At the r²SCAN+rVV10 level, rhombohedral Zr₂TlAsSe₂ in R3m shows a net moment of 0.00 μB/atom.

According to r²SCAN, monoclinic Cu₄Pd₁₀Ta in C2/m has a net moment of 0.00 μB/atom.

According to r²SCAN, orthorhombic TaPaC₂ in Pnma has a net moment of 0.00 μB/atom.

At the r²SCAN+U level, hexagonal V₃Ca₅O₁₃ in P6₃/m shows a net moment of 0.00 μB/atom.

According to r²SCAN, Ti5Hg2Al4 in I4/mmm (remark: the magnetic order is undecided) has a net moment of 0.00 μB/atom.

According to r²SCAN+rVV10, trigonal indium(I) selenide in P3̄m1 has a net moment of 0.00 μB/atom.

According to r²SCAN+rVV10, orthorhombic W₃TeSe₅ in Cmc2₁ has a net moment of 0.00 μB/atom.

At the r²SCAN+rVV10 level, SiO2 in I222 shows a net moment of 0.00 μB/atom.

According to r²SCAN+U, monoclinic mercury(II) metavanadate in C2/m has a net moment of 0.00 μB/atom.

According to r²SCAN, orthorhombic Hf₂Se₃ in Fddd has a net moment of 0.00 μB/atom.

At the r²SCAN level, trigonal Ga₅ZnCo₆ in P3̄m1 shows a net moment of 0.00 μB/atom.

At the r²SCAN level, RhPt4 in I4/m shows a net moment of 0.48 μB/atom.

According to HSE, monoclinic Pd₆AsS in P2₁/c has a net moment of 0.00 μB/atom.

At the GGA-PBEsol level, tetragonal BiGa₃CdNi₄ in P4/nmm shows a net moment of 0.00 μB/atom.

At the r²SCAN level, NaLiZn4Ta4F30 in P2/c shows a net moment of 0.00 μB/atom.

According to r²SCAN, cubic Cu₆AgO₈ in Fm3̄m (remark: the magnetic order is undecided) has a net moment of 0.01 μB/atom.

According to r²SCAN, monoclinic Ga₂Nb₂GeSi in Pm has a net moment of 0.00 μB/atom.

According to r²SCAN, Ti2Ge2Nb2N3 in P-3m1 has a net moment of 0.00 μB/atom.

According to r²SCAN, LaVO4 in P21/c has a net moment of 0.00 μB/atom.

At the r²SCAN level, rhombohedral Nb₃CsO₆ in R3̄ shows a net moment of 0.00 μB/atom.

According to r²SCAN, rhombohedral RhLuO₃ in R3c has a net moment of 0.00 μB/atom.

At the r²SCAN level, tetragonal BiAlLa₄Te₂ in P4/mmm shows a net moment of 0.00 μB/atom.

According to HSE, chalcopyrite magnesium germanium arsenide has a net moment of 0.00 μB/atom.

According to r²SCAN, monoclinic MoHf₅N₆ in C2/m has a net moment of 0.00 μB/atom.

As measured, Co0.5Mn0.5B (alloy, Pnma) has a saturation moment per atom of 0.4245 μB (VSM). According to r²SCAN, triclinic CoMnB₂ in P1̄ has a net moment of 0.00 μB/atom.

At the r²SCAN level, ZnUO4 in Imma shows a net moment of 0.00 μB/atom.

According to r²SCAN+U, rhombohedral Al₂YCeO₆ in R32 (remark: the magnetic order is undecided) has a net moment of 0.10 μB/atom.

According to r²SCAN, Mg3Sc2N4 in P-3m1 has a net moment of 0.00 μB/atom.

According to r²SCAN, Ca2Sc3HfO8 in Pmn21 has a net moment of 0.00 μB/atom.

According to GGA-PBEsol, PdHf2Te2 in I4/mmm has a net moment of 0.00 μB/atom.

At the r²SCAN level, trigonal Mg₃C₄H₄I₆ in P3̄ shows a net moment of 0.00 μB/atom.

According to r²SCAN, trigonal Ga₁₀Ni₁₇Ba₃ in P3̄m1 (remark: the magnetic order is undecided) has a net moment of 0.00 μB/atom.